Simulation summary

We ran r2SCAN+rVV10 on Pt3Pd3GeSi2 in #174 (on the lattice of Pd3Ni3GeSi2) and found that its mean density of states in a window of roughly ±0.2 eV centred on E_F is 0.152 states/eV per atom.
When MgTiCo6C2 in P4/mmm (-1% uniaxial strain along [100]) is calculated with vdW-DF2 (remark: doubtful: the average over energy may be far from the value at the Fermi level itself, and can even change the other way), the mean density of states in a window of roughly ±0.2 eV centred on E_F is 0.432 states/eV per atom.
We ran PW91 on Mn4CdS5 in #166 (-0.75% biaxial strain in the (0001) plane) and found that its mean density of states in a window of roughly ±0.2 eV centred on E_F is 0.441 states/eV per atom, its spin polarisation in the vicinity of the Fermi level is -14.56 % and its largest local spin magnetic moment μ_spin is 4.147 μB.
We ran DFT-PBEsol on RuMo in #38 and found that its mean density of states in a window of roughly ±0.2 eV centred on E_F is 1.106 states/eV per atom.
When Cu2Sb-type manganese aluminum germanide in #129 is calculated with DFT-PBE, the mean density of states in a window of roughly ±0.2 eV centred on E_F is 0.472 states/eV per atom, the spin polarisation in the vicinity of the Fermi level is -18.75 % and the largest local spin magnetic moment μ_spin is 2.034 μB. Experimentally, it has an ordered moment of 1.4 μB (powder, for Mn, neutron diffraction).
We ran rVV10 on TaFeSe2Te2 in #187 and found that its mean density of states in a window of roughly ±0.2 eV centred on E_F is 0.625 states/eV per atom, its spin polarisation in the vicinity of the Fermi level is -6.76 % and its largest local spin magnetic moment μ_spin is 1.872 μB.
When FeSe (iron(II) selenide) in #186 is calculated with DFT-PBE (remark: not the ground state), the mean density of states in a window of roughly ±0.2 eV centred on E_F is 1.910 states/eV per atom, the spin polarisation in the vicinity of the Fermi level is -71.83 %, the G_VRH is 10.74 GPa, the E_VRH is 29.59 GPa, the largest local spin magnetic moment μ_spin is 3.174 μB and the total energy with respect to the P63/mmc structure is 145.9 meV/atom.
We ran DFT (LDA) on MoTaTi2Si4 in #25 (-0.75% biaxial strain in the (001) plane) and found that its mean density of states in a window of roughly ±0.2 eV centred on E_F is 0.466 states/eV per atom.
We ran DFT-PBE on MoHfN2 in #187 (at 6 GPa) and found that its mean density of states in a window of roughly ±0.2 eV centred on E_F is 0.268 states/eV per atom and its ⟨v_F⟩ is 2.373 10⁵ m/s.
We ran DFT (LDA) on CoFeCa2O6 in #225 and found that its mean density of states in a window of roughly ±0.2 eV centred on E_F is 0.378 states/eV per atom, its spin polarisation in the vicinity of the Fermi level is -57.21 % and its largest local spin magnetic moment μ_spin is 2.517 μB.
When Al3Ru3Ni in #8 is calculated with rSCAN, the mean density of states in a window of roughly ±0.2 eV centred on E_F is 0.636 states/eV per atom.
We ran DFT (LDA) on Al3N2As in #156 and found that its mean density of states in a window of roughly ±0.2 eV centred on E_F is 0.187 states/eV per atom.
When AgNiBiBr in R3m (at 4.5 GPa) is calculated with DFT-PBE, the mean density of states in a window of roughly ±0.2 eV centred on E_F is 0.573 states/eV per atom and the ⟨v_F⟩ is 3.916 10⁵ m/s.
When SnZnTi4N2 in #187 (+1% biaxial strain in the (0001) plane) is calculated with MS2, the mean density of states in a window of roughly ±0.2 eV centred on E_F is 0.532 states/eV per atom.
We ran DFT-PBEsol on ZrHgO2Se in #123 and found that its mean density of states in a window of roughly ±0.2 eV centred on E_F is 0.303 states/eV per atom.
When Au2Na4CTe in #38 (on the lattice of Na4Au2CSe) is calculated with revTPSS (remark: doubtful), the mean density of states in a window of roughly ±0.2 eV centred on E_F is 0.048 states/eV per atom.
We ran SCAN on FeNi in #221 and found that its mean density of states in a window of roughly ±0.2 eV centred on E_F is 1.208 states/eV per atom, its ⟨v_F⟩ is 3.339 10⁵ m/s, its spin polarisation in the vicinity of the Fermi level is -77.64 % and its largest local spin magnetic moment μ_spin is 3.040 μB. As measured, Fe0.5Ni0.5 (alloy, Fm-3m) has an ordered moment of 2.6 μB (for Fe, neutron diffraction and magnetometry).
When Cu2CoTi in #47 (+1.5% uniaxial strain along [100]) is calculated with DFT-PBEsol, the mean density of states in a window of roughly ±0.2 eV centred on E_F is 0.683 states/eV per atom, the ⟨v_F⟩ is 2.932 10⁵ m/s, the spin polarisation in the vicinity of the Fermi level is -24.15 % and the largest local spin magnetic moment μ_spin is 0.657 μB.
We ran DFT (r2SCAN) on Pt2PdMn in #99 (on the lattice of MnPdCo2) and found that its mean density of states in a window of roughly ±0.2 eV centred on E_F is 0.705 states/eV per atom, its spin polarisation in the vicinity of the Fermi level is 4.06 % and its largest local spin magnetic moment μ_spin is 3.833 μB.
When ZnGeN2 (zinc germanium nitride) in #187 is calculated with DFT (LDA), the mean density of states in a window of roughly ±0.2 eV centred on E_F is 0.418 states/eV per atom.
We ran DFT (r2SCAN) on Ga4S3Te3 in Immm (at 1 GPa) and found that its mean density of states in a window of roughly ±0.2 eV centred on E_F is 0.392 states/eV per atom.
When CoNi3Al4 in Pm is calculated with DFT-PBEsol, the mean density of states in a window of roughly ±0.2 eV centred on E_F is 0.415 states/eV per atom.
When VSe2 (vanadium diselenide) in #164 is calculated with PBE+D3(BJ) (remark: not the ground state), the mean density of states in a window of roughly ±0.2 eV centred on E_F is 0.646 states/eV per atom, the ⟨v_F⟩ is 3.336 10⁵ m/s, the spin polarisation in the vicinity of the Fermi level is 0.26 %, the G_VRH is 34.73 GPa, the E_VRH is 81.12 GPa and the elastic modulus C11 is 132.7 GPa.
When GaFe2N3 in #44 is calculated with DFT (r2SCAN), the mean density of states in a window of roughly ±0.2 eV centred on E_F is 0.460 states/eV per atom.